{"formula": "LaBS3(100)", "sg": "P21/m", "case": "5.0 Å slab", "xc": "HISS", "theoretical bandgap energy [eV]": 3.22, "observed": "bulk LaBS3 (Pna21): band gap = 2.9 eV (powder, diffuse reflectance)"}
{"formula": "HfTiMnRh", "case": "(110) film, about 9 Å thick, with Co for the outermost Mn", "xc": "HSE06", "theoretical bandgap energy [eV]": 0.00}
{"formula": "Nb2MnRu3 intermetallic", "sg": "P4/mmm", "xc": "MS-PBEl", "theoretical bandgap energy [eV]": 0.00}
{"formula": "SnGe4Si7", "sg": "Cm", "xc": "HSE06", "theoretical bandgap energy [eV]": 0.79}
{"formula": "Mg2LaSnGe", "case": "(100) film, about 9 Å thick, with Cd for the outermost Mg", "xc": "HISS", "theoretical bandgap energy [eV]": 0.00}
{"formula": "FeCoPt4Ni4 intermetallic", "sg": "P4mm", "case": "(110) face, 5.6 Å slab", "xc": "HSE06", "theoretical bandgap energy [eV]": 0.00}
{"formula": "tantalum aluminum silicide (TaAlSi)", "case": "(0001) surface slab, ca. 11 Å thick, outermost aluminum exchanged for gallium", "xc": "MS0", "theoretical bandgap energy [eV]": 0.00}
{"formula": "InGaAl2O6", "sg": "C2/c", "case": "(001) surface, 5.2 Å film", "xc": "HSE06", "theoretical bandgap energy [eV]": 3.04}
{"formula": "CoPt intermetallic", "sg": "P4/nmm", "case": "(001) face, 21.7 Å slab", "xc": "PBEsol+DMFT", "theoretical bandgap energy [eV]": 0.00, "observed": "bulk CoPt (phase not stated): band gap = 0 eV (metallic, no gap)"}
{"formula": "potassium mercury sulfide (KHgS)", "sg": "C2/m", "case": "(001) face, 7.1 Å slab", "xc": "PBE0@PBE", "theoretical bandgap energy [eV]": 2.45}
{"formula": "SrCa2O3", "sg": "P-3m1", "xc": "TPSS", "theoretical bandgap energy [eV]": 3.52}
{"formula": "Sn2Ge3C", "sg": "P3m1", "case": "(11-20) surface, 7.9 Å film", "xc": "MGGAC", "theoretical bandgap energy [eV]": 0.29}
{"formula": "Ru2Co3", "case": "(001) film, about 13 Å thick ({110} on the underlying cubic axes), with Cu for the outermost Ru", "xc": "HSE06", "theoretical bandgap energy [eV]": 0.00}
{"formula": "yttrium molybdenum oxide (YMoO3)", "sg": "Pnma", "case": "(100) face, 11.8 Å slab", "xc": "HSE12s", "remark": "not the ground state", "theoretical bandgap energy [eV]": 1.22}
{"formula": "Mg2Cd3SeTe4(11-20)", "sg": "R3m", "case": "4.5 Å slab", "xc": "HSE12", "theoretical bandgap energy [eV]": 3.32}
{"formula": "WCo2Pt intermetallic", "sg": "I-4m2", "xc": "PBEsol+DMFT", "theoretical bandgap energy [eV]": 0.00}
{"formula": "barium vanadium trisulfide", "case": "(110) surface slab, ca. 11 Å thick, outermost sulfur exchanged for oxygen", "xc": "PBEsol", "theoretical bandgap energy [eV]": 0.00}
{"formula": "ZrGeO4", "sg": "I41/a", "case": "(101) surface, 8.8 Å film", "xc": "HSE06", "theoretical bandgap energy [eV]": 5.14}
{"formula": "Sc3AsS2", "sg": "C2/m", "xc": "HSE03", "theoretical bandgap energy [eV]": 0.00}
{"formula": "Mn3Ga2Al intermetallic", "sg": "P2/m", "xc": "PBEsol", "theoretical bandgap energy [eV]": 0.00}
{"formula": "TaWS3Se", "sg": "Pm", "xc": "HSE12+SOC", "theoretical bandgap energy [eV]": 0.00}
{"formula": "AuSn5Sb4", "sg": "I4/mmm", "case": "(100) surface, 4.2 Å film", "xc": "HSE06", "theoretical bandgap energy [eV]": 0.00}
{"formula": "HfZn2Ga2 intermetallic", "sg": "Cmcm", "case": "(001) face, 7.7 Å slab", "xc": "HSE06", "theoretical bandgap energy [eV]": 0.00}
{"formula": "silver aluminum oxide", "case": "(100) surface slab, ca. 11 Å thick, outermost silver exchanged for gold", "xc": "PBEsol", "theoretical bandgap energy [eV]": 1.64}